formula; space group; theory; G-modulus [GPa]; modulus of elasticity in tension [GPa]; lateral contraction ratio ν; crystallographic density Dx [g/cc]; bulk modulus of elasticity [GPa]; elastic anisotropy index Aᵁ; experiment
Ba1 Fe4 O7 Y1; P21; r2SCAN+U; 37.9; 103; 0.35; 5.16; 115; 0.26; -
Al11 La1; I41/amd; r²SCAN; 28.5; 76.7; 0.34; 3.33; 81.1; 0.06; -
Pd1 Tm1 Zn1; P-62m; r²SCAN; 26.4; 72.9; 0.38; 10.1; 102; 0.45; -
O8 Sr1 V4; C2/m; r2SCAN+U; 40.5; 104; 0.29; 3.93; 78.6; 2.7; -
Al2 Ni1 Ru1; P4/mmm; r²SCAN; 128; 317; 0.24; 7.10; 202; 0.06; -
Pt1 Y1; Cmcm; r²SCAN; 34.3; 93.2; 0.36; 10.7; 108; 0.68; -
Au3 Ca2 Mg5; Cmc21; r²SCAN; 19.7; 52.7; 0.34; 5.85; 53.0; 0.98; -
Ir1 Sr6 Zn1; C2/m; r2SCAN+rVV10; 8.7; 22.1; 0.26; 3.69; 15.2; 0.51; -
Be2 K2 O11 Si3 Zn2; Imma; r²SCAN; 49.6; 129; 0.30; 3.32; 106; 0.26; -
Ag1 Cu2 Sb1 Se4; I-42m; r²SCAN; 18.8; 50.9; 0.36; 5.78; 59.0; 0.91; -
BiGaSe; P3m1; r2SCAN+rVV10; 14.4; 37.5; 0.30; 7.09; 28.0; 6.2; -
Au1 Sc1 Zn11; C2/m; r²SCAN; 50.5; 130; 0.29; 8.12; 102; 0.18; -
Li1 O8 W2 Yb1; P2/c; r²SCAN; 44.6; 116; 0.31; 7.83; 96.2; 1.1; density = 7.89 g/cm³ (single crystal, X-ray density)
ordered Hf0.5Zr0.5In; P4/mmm; r²SCAN; 57.2; 145; 0.27; 9.58; 103; 0.74; -
Nb1 O9 P3; Cc; r²SCAN; 27.0; 67.3; 0.25; 3.10; 42.4; 1.0; -
rock-salt SrSe; -; r2SCAN+rVV10; 30.9; 76.0; 0.23; 4.55; 46.7; 0.68; density = 4.54 g/cm³, bulk modulus = 45.2 GPa (powder)